| crystal | symmetry | system | theory | remark | result | lab value |
|---|---|---|---|---|---|---|
| TaMoN | P4/nmm, No. 129 | -2.25% biaxial strain in the (110) plane, other dimensions held | DFT (PBEsol) | - | density of states within about 0.2 eV of the Fermi energy 0.243 states/eV per atom; strain energy 33.44 meV per atom; half-trace of the in-plane stress tensor (compression negative) -20.64 GPa | - |
| LiPO3 | R3m | - | rev-vdW-DF2 | - | direction-averaged hole mass m$_h$ (harmonic mean) 2.362 m0; C$_{11}$ 53.95 GPa; C$_{12}$ 27.03 GPa; C$_{13}$ -11.35 GPa; C$_{33}$ 16.12 GPa | - |
| In$_2$AlAs$_2$Sb | Imm2, No. 44 | +0.75% shear strain between [010] and [001] | DFT (PBE) | - | strain energy 0.161 meV per atom; tangential stress 0.256 GPa | - |
| Li2PdO2 | Immm | - | DFT (PBEsol) | - | computed VBM–CBM gap 1.22 eV | - |
| BaSrZr2O6 | I-42m | - | DFT (PBE) | doubtful: it includes the strain energy of another functional's geometry | formation energy from the elements -3.28 eV atom⁻¹ | - |
| CaNTe$_3$ | R$\bar{3}$, No. 148 | - | PBE+D3(BJ) | - | density of states within about 0.2 eV of the Fermi energy 0.256 states/eV per atom | - |
| InBAsSb | R3m | - | DFT (PBE) | - | formation energy from the elements 0.22 eV atom⁻¹ | - |
| MnPd2Li | Fm-3m | on the lattice of MnPd2Sb | MS2 | - | density of states within about 0.2 eV of the Fermi energy 0.249 states/eV per atom; spin polarisation in the vicinity of the Fermi level -4.40 %; largest local magnetic moment (spin contribution) 4.199 μ_B | - |
| α-SnO | P4/nmm, No. 129 | - | r2SCAN+D3(BJ) | - | a-axis lattice constant 3.800 Å; c lattice constant 4.769 Å; crystallographic density D$_x$ 6.496 g/cc; mean distance to the closest neighbouring atom 2.221 Å; minimum distance from Sn to its nearest neighbors 2.221 Å; d$_{max}$ from Sn to its first coordination shell 2.221 Å | a = 3.802, c = 4.836 Å (litharge type (B10), 299 K), density 6.4 g/cm³ (tetragonal, PbO (red) type, X-ray) |
| In$_8$Te$_3$Se$_3$S$_2$ | P3m1, No. 156 | +1.2% uniaxial strain along [1-100] | optB88-vdW | - | strain energy 0.713 meV per atom; uniaxial stress (tension positive) 0.553 GPa | - |
| RuNiSi$_2$ | P2$_1$, No. 4 | -3% uniaxial strain along [001], other dimensions held | MACE-MPA-0 (machine-learned potential) | - | strain energy 11.15 meV per atom; uniaxial stress (tension positive) -10.32 GPa | - |
| In$_3$Al$_2$As$_3$Bi$_2$ | R3m, No. 160 | - | PBE+D3(BJ) | - | mean atomic volume 30.3 Å³ per atom | - |
| Sn$_2$GeSeTe$_2$ | P3m1, No. 156 | - | rSCAN | - | computed VBM–CBM gap 0.49 eV | - |
| MgZnO$_2$ | P$\bar{6}$m2, No. 187 | -0.75% biaxial strain in the (10-10) plane | PBE+U | - | computed direct band gap 2.526 eV | MgZnO2 (alloy, P63mc): band gap 4.5 eV (film) |
| MgZnSSe | P3m1, No. 156 | - | MACE-MPA-0 (machine-learned potential) | - | formation energy from the elements -1.01 eV atom⁻¹ | - |
| MoSSe | P3m1, No. 156 | - | rev-vdW-DF2 | - | modulus of rigidity (Hill average) 32.62 GPa; VRH-averaged elastic modulus E 80.49 GPa; C$_{11}$ 180.0 GPa; C$_{12}$ 8.48 GPa; C$_{13}$ 29.58 GPa; C$_{33}$ 43.37 GPa | - |
| ZrTiSeS$_3$O$_2$ | - | isolated sheet, +4% biaxial strain in its plane | hybrid DFT (HSE06) | doubtful | ionization potential 6.29 eV | - |
| NbHfS$_4$ | P$\bar{3}$m1, No. 164 | - | r2SCAN+D3(BJ) | - | crystallographic density D$_x$ 5.338 g/cc; mean distance to the closest neighbouring atom 2.503 Å; a-axis lattice constant 3.501 Å; c lattice constant 11.71 Å; average Hf-site bond length (6 nearest neighbors) 2.509 Å | - |
| β-GaSe | P6$_3$/mmc, No. 194 | - | DFT-LDA | - | computed VBM–CBM gap 0.64 eV | band gap 2.01 eV (295 K, photoluminescence peak) |
| Cs$_2$SnPbI$_6$ | P4/mmm, No. 123 | - | DFT (PBE) | - | computed direct band gap 0.645 eV | CsPb0.5Sn0.5I3 (alloy, Pnma): band gap 1.34 eV (film, optical absorption) |
| Hf$_3$Co$_3$GeSi$_2$ | P$\bar{6}$, No. 174 | +2.25% shear strain between [11-20] and [0001] | DFT (PBEsol) | - | computed VBM–CBM gap 0.00 eV | - |
| In$_4$As$_3$N | P$\bar{4}$3m, No. 215 | - | DFT-LDA | doubtful: differences from other cells or methods may come from unequal k-meshes, smearings or other settings | modulus of rigidity (Hill average) 26.47 GPa; VRH-averaged elastic modulus E 70.73 GPa; C$_{11}$ 97.43 GPa; C$_{12}$ 59.23 GPa; C$_{44}$ 32.93 GPa; Poisson's ratio (Voigt–Reuss–Hill average) 0.336 | - |
| CrTiWN3 | P3m1 | - | DFT (PBE) | doubtful | mean atomic volume 9.4 Å³ per atom | - |
| Ce$_2$Ru$_3$Pt$_3$B$_4$ | P6/mmm, No. 191 | -0.75% uniaxial strain along [0001] | PET-OMat-S (machine-learned potential) | - | mean atomic volume 13.9 Å³ per atom | - |
| TaSi$_5$C$_5$Sn | Cm, No. 8 | - | MACE-MPA-0 (machine-learned potential) | - | modulus of rigidity (Hill average) 62.60 GPa; VRH-averaged elastic modulus E 165.9 GPa | - |
| Cd3 S1 Se1 Te1 | P3m1 | - | DFT (PBEsol) | - | frequency of the lowest Γ-point optical mode (negative values denote imaginary frequencies) 26.61 cm-1 | - |
| Mo3Co | Pm-3n | - | DFT (PBEsol) | - | crystallographic density D$_x$ 10.24 g/cc; mean distance to the closest neighbouring atom 2.484 Å; a-axis lattice constant 4.826 Å; average Co-site bond length (12 nearest neighbors) 2.698 Å | - |
| PdSe | P4$_2$/m, No. 84 | -1.2% uniaxial strain along [110] | CHGNet 0.3.0 (machine-learned potential) | - | mean atomic volume 20.6 Å³ per atom | unstrained PdSe (P42/mbc): volume 19.50 Å³/atom (153 K, diffraction) |
| Ba$_2$ZrHfO$_6$ | Fm$\bar{3}$m, No. 225 | - | MACE-MPA-0 (machine-learned potential) | - | mean atomic volume 15.1 Å³ per atom | - |
| ZrTiO$_4$ | Cmmm, No. 65 | - | DFT (r2SCAN) | - | direction-averaged hole mass m$_h$ (harmonic mean) 1.933 m0 | - |
| WSeTe | P$\bar{3}$m1, No. 164 | - | TPSS | doubtful: it includes the strain energy of another functional's geometry | formation energy from the elements -0.27 eV atom⁻¹ | - |
| MnFeCo2Ni4 | Pmm2 | +1.2% uniaxial strain along [001] | MACE-MPA-0 (machine-learned potential) | - | mean atomic volume 11.4 Å³ per atom | - |